| formula | functional | mean atomic volume [Å³/atom] | measured |
|---|---|---|---|
| 15R-silicon carbide | DFT-PBEsol | 10.4 | SiC (P3m1): volume 10.33 Å³/atom (diffraction) |